First-principles data

When MoNbS4 (space group P-6m2) is calculated with DFT (LDA) (remark: doubtful: it includes the strain energy of another functional's geometry), the enthalpy of formation is -1.1 eV/atom.

When Ti4HfN5 (space group Immm) is calculated with MACE-MPA-0 (machine-learned potential), the enthalpy of formation is -1.8 eV/atom.

When CsNiAlF6 (space group Imma) is calculated with PBE+U, the unit-cell parameter a is 7.142 Å, the lattice constant b is 7.308 Å and the unit-cell edge length c is 10.21 Å.

We ran r²SCAN+rVV10 on Pt2SSe3 (space group P1) and found that its calculated energy gap is 0.0 eV.

We ran DFT-PBE on KScHf2O6 (space group Amm2) and found that its calculated energy gap is 3.4 eV.

When Ba2Hf2P3Cl3 (space group P-6m2) is calculated with DFT-PBEsol, the unit-cell parameter a is 6.693 Å, the unit-cell edge length c is 6.151 Å, the volumetric mass density is 5.782 g/cc and the mean nearest-neighbour (NN) spacing is 2.730 Å.

When TaInCa2O6 (space group P4/mmm) is calculated with DFT-PBE, the enthalpy of formation is -2.5 eV/atom.

When VTaTi6C4 (space group Cm) is calculated with DFT (LDA) (remark: doubtful: it includes the strain energy of another functional's geometry), the enthalpy of formation is -0.6 eV/atom.

When fluorite-type Ga2Au is calculated with MS2, the atomic volume is 19 Å³/atom. In the lab, Ga2Au (Fm-3m) shows a volume of 18.57 Å³/atom (diffraction).

When Sb2S2Te (space group I4/mmm) is calculated with PBE+D3 (remark: doubtful), the D(E) averaged from about 0.2 eV below to about 0.2 eV above E_F is 0.150 states/eV per atom.

We ran DFT-r2SCAN on AlGa6P3As4 (space group R3m) (uniaxial [11-20] strain of +1.5%) and found that its average electron effective mass is 0.20 m_e.

When SnCdRh2 (space group Fm-3m) (at a pressure of 7.5 GPa) is calculated with vdW-DF2, the atomic volume is 18 Å³/atom.